{"formula": "SrPd2As2", "sg": "I4/mmm", "xc": "r2SCAN", "V/N [Å³ per atom]": 19.9}
{"formula": "MgOsZnH6", "sg": "F-43m", "xc": "the Bethe-Salpeter equation (on r2SCAN's bands)", "E_b^BSE (lowest singlet exciton) [eV]": 0.387, "E(S_1) − E(T_1) [meV]": 123.9}
{"formula": "Sr2ZnO2I2", "sg": "C2/m", "xc": "HSE06, on the structure from r2SCAN+rVV10", "HSE06 electronic dielectric constant": 3.94}
{"formula": "RbK2Bi", "sg": "P6_3/mmc", "xc": "r2SCAN+rVV10", "formation enthalpy [eV atom⁻¹]": -0.48}
{"formula": "Sc3Ru2Ag3", "sg": "P4/mmm", "xc": "r2SCAN", "V/N [Å³ per atom]": 17.4}
{"formula": "Na5H5B6O14", "sg": "P-1", "xc": "r2SCAN, on the structure from r2SCAN, of the electrons alone, at long wavelengths", "refractive index n (r2SCAN)": 1.537, "r2SCAN birefringence": 0.160}
{"formula": "MgSn2(BO3)2", "sg": "P-3", "xc": "r2SCAN+rVV10", "V/N [Å³ per atom]": 13.5}
{"formula": "LuCo3B2", "sg": "P6/mmm", "xc": "r2SCAN", "site magnetic moment (max.) [Bohr magnetons]": 0.57, "magnetisation μ_0M [T]": 0.05, "unsigned degree of spin polarisation at E_F [%]": 6, "energy advantage of parallel spin alignment over the best alternative arrangement [meV per magnetic atom]": -9}
{"formula": "LiBeSb", "sg": "Pnma", "xc": "DD-RSH-CAM with spin-orbit coupling", "theoretical E_gap [eV]": 0.65}
{"formula": "CsRaSb", "sg": "Pnma", "xc": "r2SCAN+rVV10", "D_calc [g/cm^3]": 5.38, "cohesive energy of the solid [eV atom⁻¹]": 2.69}
{"formula": "CaCdI4", "sg": "P2/m", "xc": "r2SCAN+rVV10", "electron density-of-states effective mass [m₀]": 1.25, "electron effective mass in the lightest direction [m₀]": 0.36, "electron effective mass in the heaviest direction [m₀]": 5.26, "energy separation to the next conduction band at the CBM [eV]": 2.04, "hole density-of-states effective mass [m₀]": 2.60, "effective hole mass m_h* along the direction of smallest mass [m₀]": 0.61}
{"formula": "Sb2O3", "sg": "P2_1/c", "xc": "r2SCAN+rVV10", "V/N [Å³ per atom]": 17.0, "experiment": "Sb2O3 (Fd-3m): volume = 17.17 Å³/atom (diffraction)"}
{"formula": "Y3SbTe3", "sg": "Pm-3m", "xc": "r2SCAN+rVV10", "formation enthalpy [eV atom⁻¹]": -1.52}
{"formula": "Mg2Pd5CdBi2", "sg": "R3m", "xc": "a learned potential, quasi-harmonic to first order, on a structure that the potential relaxed and DFT didn't", "direction-averaged linear CTE at 300 K (MLIP) [×10⁻⁶ K⁻¹]": 19.3, "mean Grüneisen constant at 300 K using a machine-learned force field": 2.82, "α_V K_T (300 K, ML potential) [MPa/K]": 6.48, "MLIP-predicted coefficient of thermal expansion α_a at 300 K [×10⁻⁶ K⁻¹]": 18.4, "linear thermal expansion coefficient along the b axis at 300 K from a machine-learned potential [×10⁻⁶ K⁻¹]": 18.4, "coefficient of linear thermal expansion parallel to c at 300 K (machine learning force field) [×10⁻⁶ K⁻¹]": 21.2}
{"formula": "α-ZrI2", "xc": "HSE06", "theoretical E_g^dir [eV]": 0.74, "experiment": "band gap = 0.1 eV (α (β-MoTe2 type), approximate, electrical)"}
{"formula": "Ba2Ag2Te3", "sg": "R-3m", "xc": "r2SCAN+rVV10, averaged at 300 K", "mean hole effective mass m_h* [m₀]": 0.56}
{"formula": "NaNbSe2", "sg": "P6_3/mmc", "xc": "PET-OMAD", "isochore slope dP/dT at 300 K computed with a machine-learned force field [MPa/K]": 2.49}
{"formula": "PbO", "sg": "P4/nmm", "xc": "r2SCAN", "D_calc [g/cm^3]": 8.74, "energy above the convex hull of competing phases [meV/atom]": -196, "cohesive energy of the solid [eV atom⁻¹]": 4.08, "experiment": "density = 9.334 g/cm³ (litharge, 300 K, X-ray cell volume), cohesive energy = 3.4214 eV per atom (red, 0 K)"}
{"formula": "Rb3GaTe3", "sg": "P6_3/m", "xc": "r2SCAN", "maximum zone-center phonon frequency without the nonanalytic correction [1/cm]": 242, "position of the strongest IR band [1/cm]": 242, "ratio of strongest-line to total infrared intensity (I_max/I_tot) [%]": 53, "IR intensity of the strongest mode [km/mol per formula unit]": 264, "volume-normalized sum of all IR mode intensities [km/mol per Å³]": 1.43}
{"formula": "CaTl2Pb", "sg": "P4/mmm", "xc": "r2SCAN, for its lowest face", "surface energy [J/m²]": 0.45, "electron work function [eV]": 3.61}
{"formula": "CdZnGe2O6", "sg": "R3", "xc": "a calculation of effective masses (r2SCAN on HSE06's structure, without spin-orbit coupling)", "mean hole effective mass m_h* [m₀]": 4.12, "electron density-of-states effective mass [m₀]": 0.24, "electron effective mass in the lightest direction [m₀]": 0.24, "electron effective mass in the heaviest direction [m₀]": 0.25, "energy separation to the next conduction band at the CBM [eV]": 3.94, "hole density-of-states effective mass [m₀]": 15.63}
{"formula": "Li3UO4", "sg": "Pm-3m", "xc": "r2SCAN+U", "D_calc [g/cm^3]": 6.65, "energy above the convex hull of competing phases [meV/atom]": 257}
{"formula": "CsCrSnSe4", "sg": "Pm", "xc": "r2SCAN+rVV10", "D_calc [g/cm^3]": 4.84, "energy above the convex hull of competing phases [meV/atom]": 0, "cohesive energy of the solid [eV atom⁻¹]": 3.57}
{"formula": "BaVN2", "sg": "Cmce", "xc": "HSE06", "theoretical E_gap [eV]": 1.19}